Within the study of adsorption in BEEF-vdW (on RPBE's structures), a (001)-oriented surface of IrNaB (Fmmm) is found to have a BEEF-vdW ensemble spread of the H* binding energy of 0.16 eV, a BEEF-vdW ensemble standard deviation of the CO adsorption energy of 0.21 eV and a σ_BEEF-vdW(ΔE_ads(H) − ΔE_ads(CO)) of 0.30 eV. Within r2SCAN+rVV10, AlCd₂AgTe₄ (I-42m) is found to have a mean atomic volume of 32.4 Å³ per atom. A (100)-oriented surface of Sc₄Ge₃ (I-43d) was studied in r2SCAN (remark: on the second side of (100), with the saddle 0.53 eV below the gas), where its dissociative adsorption barrier of gas-phase NH₃ (r2SCAN) equals 0.00 eV. Within r2SCANh, Zn₈GeSi₇Sb₄As₁₂ (P1) is found to have a magnetic moment of 0.00 μB/atom. Within r2SCAN, Fe3Sn (Pm-3m) is found to have a weighted surface energy of the Wulff shape of 1.42 J/m^2, a flatness of the Wulff polyhedron of 1, an elongation of the Wulff shape of 1, a sphericity of the equilibrium crystal shape of 0.92 and a ΔEf (5 nm particle) of 0.254 eV per atom. Within r2SCAN, Au₂Sr₄BaO₈ (I4/mmm) is found to have a magnetic moment of 0.00 μB/atom. MoW (Fd-3m) was studied in r2SCAN, where its B0 equals 297 GPa. eta-Ti₃N₂ (R-3m) (no spin) was studied in r2SCAN, where its E_f equals -1.67 eV per atom. paralstonite barium calcium carbonate was studied in r2SCAN, where its mean atomic volume equals 13.3 Å³ per atom. Experimentally, BaCa(CO3)2 (P321) has a volume of 13.41 Å³/atom (diffraction). Zn₂TeO₅ (C2/c) was studied in r2SCAN, where its elongation of the Wulff shape equals 1.146, its flatness of the Wulff polyhedron equals 1.08, its largest {hkl} Wulff area fraction equals 23 %, its weighted surface energy of the Wulff shape equals 1.02 J/m^2, its ΔEf (5 nm particle) equals -1.279 eV per atom and its sphericity of the equilibrium crystal shape equals 0.93. Bi₂MnZr₆ (P-62m) was studied in r2SCAN, where its highest magnetic moment on any atom equals 3.02 Bohr magnetons, its μ0M equals 0.00 T, its magnitude of the spin polarization at the Fermi level equals 0.00 % and its energy change from FM to the most stable non-FM ordering equals -15 meV per magnetic atom. Within band alignment in G0W0 (on r2SCAN's bands), the (100) surface of CaBiO2Cl (P21/m) is found to have a quasiparticle ionisation energy (IE) from G_0W_0 of 7.76 eV and an electron affinity χ of the lowest-energy surface from G_0W_0 of 2.43 eV. Within r2SCAN, a H interstitial defect (Hᵢ) in Zr₄HfC₅ (I4/mmm) is found to have a binding energy of a single interstitial H atom of -0.61 eV, a volume change on inserting one H atom of 2.8 Å³ and a change in the cell's net magnetic moment due to a single hydrogen interstitial of 0.00 Bohr magnetons. ZrGa₁₂In₈La₁₁O₄₈ (F222) was studied in r2SCAN, where its mean atomic volume equals 13.5 Å³ per atom. Within r2SCAN+rVV10, AlGeSe₃ (P-31m) is found to have an E_f of -0.62 eV per atom. A (100)-oriented surface of Sm₂GeO₈B₂ (C2/c) was studied in r2SCAN, where its specific surface energy equals 0.62 J/m^2. Within the study of a defect (r2SCAN, against HSE06's band edges, with one trapped carrier's self-interaction removed), Mg substituting for Si (MgSi) in α-silicon nitride is found to have a defect formation energy at mid-gap under the most favorable growth conditions of 1.94 eV. Within r2SCAN, a neutral vacancy on the N sublattice (VN) in MoTiN₂ (P-6m2) (N-rich) is found to have a formation energy of 3.67 eV. Within r2SCAN, Ca₅TeS₄ (I4/mmm) is found to have a density ρ of 3.02 g/cm3, an energy relative to the most stable decomposition products of 66 meV atom⁻¹ and a cohesive energy of 4.74 eV per atom. CuZnGaSe3 (C2221) was studied in r2SCAN+rVV10, where its weighted surface energy of the Wulff shape equals 0.60 J/m^2, its largest {hkl} Wulff area fraction equals 37 %, its flatness of the Wulff polyhedron equals 1.1, its elongation of the Wulff shape equals 1.03, its sphericity of the equilibrium crystal shape equals 0.92 and its ΔEf (5 nm particle) equals -0.540 eV per atom. Within r2SCAN+rVV10, the (10-10) surface of Lu4AlN3 (P63/mmc) is found to have a work function φ of 2.97 eV. A (210)-oriented surface of Al₂Hf₃N (P4₁32) was studied in r2SCAN, where its work function φ equals 3.71 eV. Within RPBE, the (110) surface of ZrTaOs (P4/nmm) is found to have an adsorption energy of CO calculated with the RPBE functional of -3.16 eV. Within LDA, Nb₁₀C₇ (C2/m) is found to have a magnetic moment of 0.00 μB/atom. Within r2SCAN+rVV10, the (110) surface of K2Pb2O3 (I213) is found to have a semilocal IP of 4.18 eV and a semi-local DFT electron affinity (EA) of 2.31 eV. octasulfur monoxide (Pca2₁) was studied in r2SCAN+rVV10, where its STH level depth equals 0.60 eV and its self-trapping energy EST of a hole equals 0.123 eV. Within r2SCAN+rVV10, Al4SnBi2Te (I-42m) is found to have a mean atomic volume of 30.9 Å³ per atom. Within r2SCAN, a B interstitial defect (Bᵢ) in β-Ta₃Ge is found to have a binding energy of a single interstitial B atom of -0.02 eV, a volume change on inserting one B atom of 7.3 Å³ and a change in the cell's net magnetic moment due to a single boron interstitial of 0.00 Bohr magnetons. Within r2SCAN+U, DyCrB₂O₆ (R-3) is found to have an E_f of -3.00 eV per atom. VTaO₅ (P4/n) was studied in r2SCAN, where its shear modulus G equals 56 GPa and its modulus of elasticity in tension equals 125 GPa. Within r2SCAN, Sc₆ZnS₄ (Cmcm) is found to have a B0 of 94 GPa. A (0001)-oriented surface of Ni₄SrO₈ (R-3m) (on: cation) was studied in r2SCAN (remark: with the H2O split), where its H₂O adsorption energy (ΔE_ads) at a cationic metal or metalloid center equals -2.38 eV and its cation-site adsorption energy of CO relative to that of H₂O equals 1.99 eV.